Computed values

When orthorhombic Ag₅Al₃Sb₄ (Pmm2) is calculated with PET-MAD-S 1.6 (machine-learned potential) (remark: without LO-TO splitting), the highest optical phonon frequency at Γ is 211 cm-1.
When monoclinic ZrSnS₄ (P2/m) (under an applied pressure of 1 GPa) is calculated with PBE+D3(BJ) (remark: without LO-TO splitting), the highest optical phonon frequency at Γ is 332 cm-1.
When ZrSiO4 (Cmmm) (at 6 GPa) is calculated with MACE-MPA-0 (machine-learned potential) (remark: without LO-TO splitting), the highest optical phonon frequency at Γ is 834 cm-1. Experiment gives ZrSiO4 (zircon, tetragonal, I41/amd) at ambient pressure a highest zone-centre phonon of 1008 cm⁻¹ (Raman spectroscopy).
When hexagonal Ta₄C₃Si (P6₃/mmc) is calculated with PET-MAD-S 1.6 (machine-learned potential) (remark: without LO-TO splitting), the highest optical phonon frequency at Γ is 636 cm-1.
We ran MACE-MPA-0 (machine-learned potential) on Hf2Ag (I4/mmm) (at 3 GPa) (remark: without LO-TO splitting) and found that its highest optical phonon frequency at Γ is 156 cm-1.
When trigonal SnCSi₂Te₈ (P3m1) is calculated with SevenNet-l3i5 (machine-learned potential) (remark: without LO-TO splitting), the highest optical phonon frequency at Γ is 579 cm-1.
We ran GGA-PBE on trigonal LaYO₃ (P3m1) (uniaxial strain ∥ [11̄00]: +2.4%, transverse dimensions constant) (remark: without LO-TO splitting) and found that its highest optical phonon frequency at Γ is 474 cm-1.
We ran Stillinger-Weber (force field) on hexagonal ZnTe (P6₄22) (remark: doubtful: it relaxed to a cell whose proportions differ from the given one's by over 8%; without LO-TO splitting) and found that its highest optical phonon frequency at Γ is 237 cm-1. Measurements on ZnTe (zinc blende, F-43m) find a highest zone-centre phonon of 177 cm⁻¹ (single crystal, 300 K, off-resonance Raman).
When cubic CuO (F4̄3m) is calculated with GGA-PBE (remark: without LO-TO splitting), the highest optical phonon frequency at Γ is 319 cm-1. When CuO (monoclinic tenorite, C2/c) is measured, the highest zone-centre phonon is 633.5 cm⁻¹ (powder, in situ Raman).
When hcp Ru is calculated with PET-MAD-S 1.6 (machine-learned potential) (remark: without LO-TO splitting), the highest optical phonon frequency at Γ is 228 cm-1.
We ran optB88-vdW on wurtzite CdSe (P63mc) (+3% uniaxial strain along [0001]) (remark: without LO-TO splitting) and found that its highest optical phonon frequency at Γ is 172 cm-1.
When CsCl-type ErZn is calculated with CHGNet 0.3.0 (machine-learned potential) (remark: without LO-TO splitting), the highest optical phonon frequency at Γ is 94 cm-1.
We ran MACE-MPA-0 (machine-learned potential) on orthorhombic AgCuAl (Imm2) (remark: doubtful; without LO-TO splitting) and found that its highest optical phonon frequency at Γ is 230 cm-1.
We ran MACE-MPA-0 (machine-learned potential) on Sn2GeSi (P21/m) (remark: without LO-TO splitting) and found that its highest optical phonon frequency at Γ is 315 cm-1.
We ran PET-OMat-S (machine-learned potential) on rhombohedral Ga₆AlSb₃As₄ (R3m) (remark: without LO-TO splitting) and found that its highest optical phonon frequency at Γ is 348 cm-1.
We ran GGA-PBEsol on InBi (Pmmn) (-2% biaxial strain in the (001) plane) (remark: without LO-TO splitting) and found that its highest optical phonon frequency at Γ is 133 cm-1.
When tetragonal Bi₂O₂Te (I4/mmm) (keeping the Bi₂O₂Se lattice) is calculated with GGA-PBE (remark: without LO-TO splitting), the highest optical phonon frequency at Γ is 432 cm-1.
We ran SevenNet-l3i5 (machine-learned potential) on hexagonal Y₃CF₅ (P6̄2m) (remark: without LO-TO splitting) and found that its highest optical phonon frequency at Γ is 425 cm-1.
When orthorhombic Ru₃Mo₂NiCu₂ (C222) is calculated with PET-OMat-S (machine-learned potential) (remark: without LO-TO splitting), the highest optical phonon frequency at Γ is 240 cm-1.
When cubic perovskite BaTiO₃ (under uniaxial strain of -0.5% in the [110] direction) is calculated with GGA-PBEsol (remark: without LO-TO splitting), the highest optical phonon frequency at Γ is 472 cm-1. As measured, unstrained BaTiO3 (P4mm) has a highest zone-centre phonon of 515 cm⁻¹ (single crystal, Raman).
When AlP (F-43m) (on the lattice of AlAs) is calculated with GGA-PBE (remark: without LO-TO splitting), the highest optical phonon frequency at Γ is 368 cm-1. In the lab, unstrained AlP (zincblende, F-43m) shows a zone-centre TO phonon of 54.5 meV.
When trigonal CdZnSe₂ (P3m1) (keeping the CdZnS₂ lattice) is calculated with GGA-PBE (remark: without LO-TO splitting), the highest optical phonon frequency at Γ is 267 cm-1.
When rhombohedral HfSnO₄ (R3̄m) (under an applied pressure of 5 GPa) is calculated with GGA-PBEsol (remark: without LO-TO splitting), the highest optical phonon frequency at Γ is 574 cm-1.
We ran PET-OMat-S (machine-learned potential) on orthorhombic TaNiSi₂ (Pmn2₁) (remark: without LO-TO splitting) and found that its highest optical phonon frequency at Γ is 408 cm-1.